First-principles data

formula  space group  system  method  result  measured
ordered Mg$_{0.5}$Cd$_{0.5}$F$_2$  Cmmm  -1.5% biaxial strain in the (010) plane  PBEsol  lattice constant a 6.851 Å; lattice constant b 7.007 Å; lattice constant c 3.193 Å; density 4.609 g/cm³; mean distance to the nearest neighbour 2.013 Å; shortest distance from Mg to its first shell of neighbours 1.940 Å  -
Cu6 Eu2 P5  I4/mmm  -  PBE+U  lattice constant a 4.077 Å; lattice constant c 24.80 Å  a = 4.074, c = 24.613 Å (293 K, diffraction)
As1 Ge2 Sb1 Te5  P3m1  -  rev-vdW-DF2  lattice constant a 4.214 Å; lattice constant c 16.82 Å; density 6.292 g/cm³; mean distance to the nearest neighbour 2.958 Å  -
Cd3 Se2 Sn1 Te2  C2/m  -  PBEsol  lattice constant a 13.81 Å; lattice constant b 4.182 Å; lattice constant c 7.196 Å; density 7.066 g/cm³; mean distance to the nearest neighbour 2.851 Å; β of the conventional cell 100.6 °  -
LaYBr3Cl3  P-6  -  PBE  lattice constant a 7.856 Å; lattice constant c 4.205 Å; density 4.240 g/cm³; mean distance to the nearest neighbour 2.940 Å; shortest distance from La to its first shell of neighbours 3.049 Å; longest distance from La to its first shell of neighbours 3.111 Å  -
Al3 Co1 Ni1  R3m  -3% biaxial strain in the (0001) plane  PBEsol  lattice constant a 2.645 Å; lattice constant c 31.93 Å; density 5.112 g/cm³; mean distance to the nearest neighbour 2.491 Å; shortest distance from Co to its first shell of neighbours 2.455 Å; longest distance from Co to its first shell of neighbours 2.645 Å  -
BaPbZr2O6  I4mm  -  PBEsol  lattice constant a 5.883 Å; lattice constant c 8.418 Å; density 7.101 g/cm³; mean distance to the nearest neighbour 2.180 Å; shortest distance from O to its first shell of neighbours 2.013 Å; longest distance from O to its first shell of neighbours 2.196 Å  -
Ni3 Si1  Pm-3m  at 10 GPa  PBEsol  lattice constant a 3.417 Å; density 8.497 g/cm³; mean distance to the nearest neighbour 2.416 Å; shortest distance from Si to its first shell of neighbours 2.416 Å; longest distance from Si to its first shell of neighbours 2.416 Å; change in volume -3.748 %  Ni3 Si1 (Cu3Au type, Pm-3m) at ambient pressure: a = 3.507 Å; Ni3 Si1 (Pm-3m) at ambient pressure: density = 7.91 g/cm³ (X-ray)
Al1 As2 Ga2 P1  Imm2  +2.4% uniaxial strain along [001]  PBE  lattice constant a 3.977 Å; lattice constant b 11.93 Å; lattice constant c 5.794 Å; density 4.195 g/cm³; mean distance to the nearest neighbour 2.431 Å; shortest distance from P to its first shell of neighbours 2.402 Å  -
ScV2N2Br  P-6m2  -  PBEsol  lattice constant a 3.068 Å; lattice constant c 9.282 Å; density 5.589 g/cm³; mean distance to the nearest neighbour 2.087 Å; shortest distance from V to its first shell of neighbours 1.977 Å; longest distance from V to its first shell of neighbours 1.977 Å  -
As1 B2 In2 P3  Pmm2  -0.75% biaxial strain in the (100) plane  PBEsol  lattice constant a 3.586 Å; lattice constant b 7.204 Å; lattice constant c 5.557 Å; density 4.847 g/cm³; mean distance to the nearest neighbour 2.164 Å; shortest distance from In to its first shell of neighbours 2.467 Å  -
θ-TaN  -  +1.5% biaxial strain in the (0001) plane  PBEsol  lattice constant a 2.970 Å; lattice constant c 2.858 Å; density 14.83 g/cm³; mean distance to the nearest neighbour 2.232 Å; shortest distance from N to its first shell of neighbours 2.232 Å; longest distance from N to its first shell of neighbours 2.232 Å  TaN (WC type, P-6m2): a = 2.933, c = 2.864 Å (formed under pressure); unstrained TaN (ε, hexagonal B35): density = 14.3 g/cm³
C6 Fe12 Nd1  R-3m  -  PBE  lattice constant a 9.171 Å; lattice constant c 7.446 Å  -
ordered CdS$_{0.5}$Se$_{0.5}$  P-4m2  -  PBEsol  lattice constant a 4.215 Å; lattice constant c 5.960 Å; density 5.267 g/cm³; mean distance to the nearest neighbour 2.561 Å; shortest distance from Cd to its first shell of neighbours 2.540 Å; longest distance from Cd to its first shell of neighbours 2.624 Å  -
ordered Hf$_{0.5}$Zr$_{0.25}$Ti$_{0.25}$O$_2$  Amm2  -  PBEsol  lattice constant a 3.530 Å; lattice constant b 7.046 Å; lattice constant c 10.29 Å; density 8.097 g/cm³; mean distance to the nearest neighbour 2.009 Å  -
Ba1 Se3  P-42$_1$m  +1.5% biaxial strain in the (001) plane  r2SCAN  lattice constant a 7.465 Å; lattice constant c 4.240 Å; density 5.260 g/cm³; mean distance to the nearest neighbour 2.640 Å; shortest distance from Ba to its first shell of neighbours 3.405 Å; longest distance from Ba to its first shell of neighbours 4.240 Å  unstrained Ba1 Se3 (BaS3 type, P-421m): density = 5.52 g/cm³ (X-ray powder diffraction); unstrained Ba1 Se3 (P-421m): a = 7.287, c = 4.252 Å (single crystal, single-crystal X-ray diffraction)
hcp Ir  P63/mmc  +3% biaxial strain in the (11-20) plane  PBE  lattice constant a 2.798 Å; lattice constant c 4.579 Å; density 21.08 g/cm³; mean distance to the nearest neighbour 2.698 Å; shortest distance from Ir to its first shell of neighbours 2.698 Å; longest distance from Ir to its first shell of neighbours 2.805 Å  unstrained Ir (fcc, Fm-3m): density = 22.56 g/cm³
Pt1 Te1  R-3m  +2% biaxial strain in the (0001) plane  PBE+D3(BJ)  lattice constant a 4.042 Å; lattice constant c 19.11 Å; density 11.89 g/cm³; mean distance to the nearest neighbour 2.620 Å; shortest distance from Te to its first shell of neighbours 2.620 Å; longest distance from Te to its first shell of neighbours 2.620 Å  unstrained Pt1 Te1 (ZrCl type, R-3m): a = 3.963, c = 19.983 Å (monoclinic structure described in idealised rhombohedral symmetry, hexagonal axes)
ordered Hf$_{0.5}$Ti$_{0.5}$O$_2$  Pnc2  +2.4% biaxial strain in the (001) plane  PBE  lattice constant a 5.198 Å; lattice constant b 4.904 Å; lattice constant c 5.597 Å; density 6.759 g/cm³; mean distance to the nearest neighbour 1.947 Å; shortest distance from O to its first shell of neighbours 1.881 Å  unstrained Hf0.5Ti0.5O2 (Pbcn): density = 7.21 g/cm³
As4 Fe2 Hg1 O14  P-1  -  PBE+U  lattice constant a 5.129 Å; lattice constant b 7.244 Å; lattice constant c 8.384 Å  -
Ge3 Si5 Sn4  Cm  at 6 GPa  PBEsol  lattice constant a 9.820 Å; lattice constant b 4.060 Å; lattice constant c 15.51 Å; density 4.715 g/cm³; mean distance to the nearest neighbour 2.405 Å; shortest distance from Si to its first shell of neighbours 2.346 Å  -
demicheleite-(Cl) (BiSCl)  -  -1.5% uniaxial strain along [010]  PBE+D3(BJ)  lattice constant a 7.793 Å; lattice constant b 3.927 Å; lattice constant c 9.829 Å; density 6.105 g/cm³; mean distance to the nearest neighbour 2.733 Å; shortest distance from Bi to its first shell of neighbours 2.639 Å  BiSCl (Pnma): a = 7.751, b = 3.995, c = 9.992 Å (diffraction, on the paper's own axes); unstrained BiSCl (Pnma): density = 6.04 g/cm³ (298 K, X-ray)
Ba1 Cl2 O2 Zr1  P4mm  at 16 GPa  PBEsol  lattice constant a 3.681 Å; lattice constant c 6.876 Å; density 5.909 g/cm³; mean distance to the nearest neighbour 2.384 Å; shortest distance from Zr to its first shell of neighbours 2.049 Å; longest distance from Zr to its first shell of neighbours 2.049 Å  -
Mn1 S2  Pnma  +1.6% biaxial strain in the (001) plane  PBEsol  lattice constant a 11.63 Å; lattice constant b 3.314 Å; lattice constant c 4.948 Å; density 4.146 g/cm³; mean distance to the nearest neighbour 2.262 Å; shortest distance from S to its first shell of neighbours 2.238 Å  unstrained Mn1 S2 (Pa-3): density = 3.46 g/cm³
In1 N6 Sc5  C2/m  -  PBEsol  lattice constant a 13.89 Å; lattice constant b 3.186 Å; lattice constant c 6.342 Å; density 5.150 g/cm³; mean distance to the nearest neighbour 2.214 Å; β of the conventional cell 103.2 °  -
As1 Nb1  I4$_1$md  +1.2% uniaxial strain along [001]  PBEsol  lattice constant a 3.427 Å; lattice constant c 11.73 Å; density 8.091 g/cm³; mean distance to the nearest neighbour 2.608 Å; shortest distance from As to its first shell of neighbours 2.608 Å; longest distance from As to its first shell of neighbours 2.609 Å  unstrained As1 Nb1 (tetragonal As1 Nb1-type, I41md): a = 3.452, c = 11.673 Å (300 K, powder XRD); unstrained As1 Nb1 (tetragonal, I41md): density = 7.93 g/cm³
Al6 Ta1 Ti1  C2/m  +1% biaxial strain in the (001) plane  PBEsol  lattice constant a 9.460 Å; lattice constant b 3.855 Å; lattice constant c 7.606 Å; density 5.133 g/cm³; mean distance to the nearest neighbour 2.701 Å; shortest distance from Ti to its first shell of neighbours 2.690 Å  -
Cd2 O6 Sn1 Ti1  R3  +0.8% biaxial strain in the (0001) plane  r2SCAN  lattice constant a 5.431 Å; lattice constant c 14.84 Å; density 6.408 g/cm³; mean distance to the nearest neighbour 2.035 Å; shortest distance from O to its first shell of neighbours 1.924 Å; longest distance from O to its first shell of neighbours 2.407 Å  -
ordered Ta$_{0.5}$Nb$_{0.5}$N  Pm  -  r2SCAN  lattice constant a 5.221 Å; lattice constant b 2.912 Å; lattice constant c 9.042 Å; density 10.94 g/cm³; mean distance to the nearest neighbour 2.078 Å; β of the conventional cell 90.00 °  -
NaH$_4$N$_3$C$_3$O$_4$  P-1  +2% uniaxial strain along [001]  PBE+D3(BJ)  lattice constant a 3.580 Å; lattice constant b 9.031 Å; lattice constant c 9.351 Å; density 1.885 g/cm³; mean distance to the nearest neighbour 1.225 Å; shortest distance from O to its first shell of neighbours 0.988 Å  NaH4N3C3O4 (P-1): a = 3.597, b = 9.126, c = 9.234 Å (on the paper's own axes)
TiVI6  P-31m  -0.5% uniaxial strain along [0001]  PBE+D3(BJ)  lattice constant a 6.972 Å; lattice constant c 6.439 Å; density 5.271 g/cm³; mean distance to the nearest neighbour 2.753 Å; shortest distance from I to its first shell of neighbours 2.753 Å; longest distance from I to its first shell of neighbours 2.754 Å  -
ordered Si$_{0.5}$Ge$_{0.5}$O$_2$  I4$_1$md  -1% uniaxial strain along [001]  PBEsol  lattice constant a 6.120 Å; lattice constant c 5.512 Å; density 5.300 g/cm³; mean distance to the nearest neighbour 1.780 Å; shortest distance from Ge to its first shell of neighbours 1.860 Å; longest distance from Ge to its first shell of neighbours 1.889 Å  -